Q: What does DFT (r2SCAN) give for SrAlSi$_{3}$ in I4mm?
A: The modulus of rigidity (G) is 26 GPa and the Young's modulus E is 70 GPa.

Task: estimate the r²SCAN with independent particles and HSE06's gap, at long wavelengths result for Sn$_{3}$O$_{4}$ in Pccn.
Answer: Δn(ω→0) in the IPA 0.067 and n(0) (IPA) 2.17

Q: What does r²SCAN+rVV10 give for Na$_{2}$PdS$_{2}$ in Cmc2$_{1}$?
A: The calculated density is 3.67 g/cm^3, the formation energy with respect to competing phases is -21 meV/atom and the cohesive energy E$_{c}$ is 3.56 eV per atom.

Q: What does DFT (r2SCAN) give for LaPO$_{4}$ in I-42m?
A: The calculated density is 4.74 g/cm^3, the formation energy with respect to competing phases is 55 meV/atom and the cohesive energy E$_{c}$ is 6.36 eV per atom.
In experiments on LaPO4 (monazite, P21/c), the density is 5.08 g/cm³ (calculated from cell).

Q: What does hybrid DFT (HSE06) give for K2MgTa2O7 in R-3m?
A: The calculated bandgap energy is 5.06 eV.

Task: estimate the DFT (r2SCAN) result for Pt$_{6}$ZnGa in Fm-3m.
Answer: ρ(300 K) for 8 nm × 8 nm wire from r2SCAN 41.7 μΩ cm

Task: estimate the r²SCAN+rVV10 result for LiAlI4 in Pc.
Answer: static dielectric constant 4.7

Task: estimate the r²SCAN+rVV10 result for TaO$_{2}$F in Cc.
Answer: highest Γ-point phonon frequency without LO–TO splitting 1024 cm^-1, wavenumber of the most intense Raman band in the 120–400 cm⁻¹ region 330 cm^-1, Raman efficiency of the most intense line between 120 and 400 cm⁻¹ 46.3 10⁻⁹ per cm and steradian, total Raman scattering efficiency in the 120–400 cm⁻¹ range (excluding LO modes) 258.0 10⁻⁹ per cm and steradian and fraction of the full spectrum's integrated Raman intensity due to the strongest line from 120 to 400 cm⁻¹ 13 %

Q: What does r²SCAN+rVV10 give for B$_{2}$S$_{3}$ in P-6c2?
A: The calculated density is 1.81 g/cm^3, the formation energy with respect to competing phases is 31 meV/atom and the cohesive energy E$_{c}$ is 4.81 eV per atom.
As measured, B2S3 (amorphous, vitreous) has a density of 1.55 g/cm³. As measured, B2S3 (phase not stated) has a cohesive energy of 4.4 eV per atom (heats of formation).

Task: estimate the DFT (r2SCAN) result for jadeite-type NaAlGe$_{2}$O$_{6}$ in C2/c.
Answer: total magnetic moment per atom 0.00 μB per atom

Task: estimate the DFT (r2SCAN) result for RbTlPb$_{2}$F$_{6}$ in Amm2.
Answer: calculated density 6.57 g/cm^3, formation energy with respect to competing phases 30 meV/atom and cohesive energy E$_{c}$ 3.84 eV per atom

Task: estimate the scattering in proportion to the density of states in r²SCAN with spin-orbit coupling result for Cu$_{2}$ZnGeTe$_{4}$ in Pmm2 (temperature: 600, doping: 20).
Answer: thermopower at 600 K for electron doping of 10²⁰ cm⁻³ in the DOS scattering model -10 μV K⁻¹ and p-type Seebeck coefficient S (10²⁰ cm⁻³, 600 K, DOS-proportional scattering) -8 μV K⁻¹

Q: What does DFT (r2SCAN) give for ordered Ba$_{0.5}$Sr$_{0.5}$TiO$_{3}$ in Cm (remark: without LO-TO splitting)?
A: The ω$_{max}$(Γ) is 750 cm^-1.

Task: estimate the r²SCAN+rVV10 result for Sr$_{3}$Tl$_{2}$Br$_{2}$ in I4/mmm.
Answer: calculated density 6.33 g/cm^3, formation energy with respect to competing phases 76 meV/atom, cohesive energy E$_{c}$ 3.19 eV per atom and D(E$_{F}$) 0.33 per eV per atom

Q: What does hybrid DFT (HSE06) give for CaAl$_{2}$C$_{2}$ in P-3m1?
A: The calculated minimum direct band gap is 2.77 eV.

Q: What does DFT (r2SCAN) give for Tl2BaS2 in R-3m?
A: The total magnetic moment per atom is 0.00 μB per atom.

Task: estimate the a learned potential, on a structure that the potential relaxed and DFT didn't result for LiCa$_{3}$NbN$_{4}$ in Pnna.
Answer: mean atomic volume of the structure optimised with a machine-learned potential and not with DFT 14.40 Å3/atom, energy of formation ΔE$_{f}$ from a machine-learned interatomic potential at the geometry optimized with that potential rather than DFT -1.075 eV per atom and MLIP energy above competing phases (MLIP-relaxed structure, no DFT relaxation) 48 meV/atom

Task: estimate the DFT (r2SCAN) result for ThPtSn in F-43m.
Answer: total magnetic moment per atom 0.00 μB per atom

Task: estimate the DFT (r2SCAN) result for Ge$_{3}$TeI$_{2}$Br$_{2}$ in C2 (remark: without LO-TO splitting).
Answer: ω$_{max}$(Γ) 204 cm^-1

Task: estimate the r²SCAN, of the electrons alone, at long wavelengths result for CaSiF₆ in Fm3̄m, #225.
Answer: refractive index (RI) 1.335 and optical birefringence 0.000

Q: What does DFT (r2SCAN) give for Ca$_{2}$Zr$_{2}$S$_{5}$ in P-3m1?
A: The bandwidth of hyperbolic dispersion is 0.67 eV, the C* is 25, the lightness L* is 42, the red–green coordinate a* is 9, the b* value is -24 and the lowest plasma energy ħω_p over all polarisations is 0.74 eV.

Task: estimate the GW (G0W0@r²SCAN) result for Ba$_{2}$LaGaO$_{5}$ in Ima2 (start: r²SCAN).
Answer: calculated bandgap energy 5.90 eV

Task: estimate the r²SCAN+rVV10 result for AlCl₃ in C2/m, #12.
Answer: formation energy per atom -1.85 eV per atom
When it is measured, the formation enthalpy is -705.5 kJ/mol (298 K, Kubaschewski thermochemical tables).

Task: estimate the DFT (r2SCAN) result for K3Ta3O6(BO3)2 in P-62m.
Answer: calculated bandgap energy 3.25 eV
In the lab, it shows a band gap of 4.0 eV (tungsten bronze).

Q: What does DFT (r2SCAN) give for Zr7Ir3 in P4/mbm?
A: The calculated density is 9.64 g/cm^3, the cohesive energy E$_{c}$ is 6.75 eV per atom and the D(E$_{F}$) is 0.672 per eV per atom.

Task: estimate the r²SCAN+D4 result for Bi2Te in P4/nmm.
Answer: atomic volume 35.5 Å3/atom

Task: estimate the r²SCAN, of the electrons alone, at long wavelengths result for CaMgP$_{2}$O$_{7}$ in C2.
Answer: refractive index (RI) 1.636 and optical birefringence 0.028

Q: What does PBEsol, for the best-conducting or the mean polarisation give for CaTl$_{2}$Pb in P4/mmm (wavelength: 633, thickness: 10)?
A: The lowest plasmon energy ħω_p (highest-conductivity or averaged polarization) is 10.58 eV.

Task: estimate the r²SCAN+D4 result for SbCOI3 in P4mm.
Answer: total magnetic moment per atom 0.00 μB per atom

Q: What does r²SCAN+rVV10 give for BaPdBi in P-6m2?
A: The calculated density is 8.06 g/cm^3, the formation energy with respect to competing phases is -5 meV/atom, the cohesive energy E$_{c}$ is 3.92 eV per atom and the D(E$_{F}$) is 0.69 per eV per atom.

Task: estimate the r²SCAN+rVV10 result for HfGeTe$_{4}$ in Cmc2$_{1}$.
Answer: calculated density 7.10 g/cm^3, formation energy with respect to competing phases -14 meV/atom and cohesive energy E$_{c}$ 3.99 eV per atom
In the lab, it shows a density of 7.35 g/cm³ (orthorhombic, 113 K, X-ray density).

Q: What does hybrid DFT (HSE06) give for ZnWO2Cl4 in Cm?
A: The calculated bandgap energy is 2.81 eV.